1. Al3BN2P2 (P-4m2): PET-OMAD-S+D3(BJ) (machine-learned potential) lowest zone-centre optic mode frequency (negative when imaginary) 155.8 cm⁻¹, mean phonon thermal conductivity κph at a temperature of 300 K 106.7 W m⁻¹ K⁻¹, κ_lat ⊥ c at 300 K 120.6 W m⁻¹ K⁻¹, c-axis phonon thermal conductivity κph at T = 300 K 79.01 W m⁻¹ K⁻¹, average lattice thermal conductivity of the isotopically pure crystal at 300 K 107.7 W m⁻¹ K⁻¹
2. hcp Ni, [1-100]–[11-20] shear strain: +4.5%: LDA (VWN) calculated band gap 0.00 eV; vs observed: unstrained Ni (Fm-3m): band gap 0 eV (a metal, no gap)